Computed values

* forsterite (dimagnesium silicate) (space group Pnma), at 2.5 GPa: DFT-r2SCAN CBM effective mass 0.43 m0
* tetragonal Pb2HfZrO6 (space group P4mm), +2% biaxial strain in the (100) plane: DFT-PBEsol CBM effective mass 0.33 m0
* cubic strontium titanium trioxide, -4.5% biaxial strain in the (111) plane, other dimensions held: DFT-PBE CBM effective mass 0.51 m0 [observed: SrTiO3 (Pm-3m): electron mass = 1.5 mₑ (a cyclotron mass, at a low temperature, by quantum oscillations, on electron-doped single crystals)]
* trigonal Cd2ZnS2Se (space group P3m1), +0.75% biaxial strain in the (0001) plane: GLLB-SC CBM effective mass 0.15 m0
* NaLi3H4 (space group Pmmm), +0.75% biaxial strain in the (100) plane: DFT (LDA) CBM effective mass 0.35 m0
* BaSrHfZrO6 (space group P2/m), at 2 GPa: SCAN CBM effective mass 0.53 m0
* Ca3PbF8 (space group P4/mmm), +5.4% shear strain between [110] and [001]: DFT-PBE CBM effective mass 1.39 m0
* trigonal SrZn2P2 (space group P-3m1), +4.5% shear strain between [11-20] and [0001]: DFT-PBE (remark: doubtful) CBM effective mass 0.33 m0
* orthorhombic ZrTi3O8 (space group Pmmm): revPBE (remark: doubtful) CBM effective mass 0.99 m0
* tetragonal perovskite strontium tin oxide, +1.5% biaxial strain in the (100) plane: DFT-r2SCAN CBM effective mass 0.30 m0
* cubic Cu3AgBr4 (space group P-43m): DFT-r2SCAN CBM effective mass 0.19 m0
* cubic Li2TaNbO6 (space group Fm-3m): DFT-r2SCAN (remark: doubtful) CBM effective mass 0.43 m0
* trigonal GaAlP2 (space group P3m1): DFT-PBEsol (remark: doubtful) CBM effective mass 0.33 m0
* NaLiNb2S6 (space group R3): DFT-PBE CBM effective mass 0.61 m0
* rhombohedral Zr2RhAuSn2 (space group R3m): DFT (LDA) CBM effective mass 1.00 m0
* trigonal ScCuS2 (space group P3m1): DFT-r2SCAN CBM effective mass 0.82 m0
* rhombohedral Ga5PAs4 (space group R3m): r2SCAN+D3(BJ) CBM effective mass 0.08 m0
* orthorhombic Si2GeO6 (space group C222), +1% biaxial strain in the (010) plane: mBJ CBM effective mass 0.62 m0
* orthorhombic Pb2HfTiO6 (space group Pmm2), -0.8% biaxial strain in the (001) plane: DFT-PBE (remark: doubtful) CBM effective mass 1.20 m0
* YSc5In2N8 (space group R3m), +4.5% uniaxial strain along [11-20], other dimensions held: DFT-PBE (remark: doubtful) CBM effective mass 0.48 m0
* trigonal In2AlP2As (space group P3m1): DFT-PBE CBM effective mass 0.06 m0
* HfZr4O10 (space group R-3m): DFT-PBEsol CBM effective mass 0.85 m0
* tetragonal Mg3SeTe2 (space group I-4m2): DFT-PBEsol CBM effective mass 0.19 m0
* tetragonal Pb5STe4 (space group I4/mmm), +0.75% biaxial strain in the (001) plane: DFT-PBE CBM effective mass 0.20 m0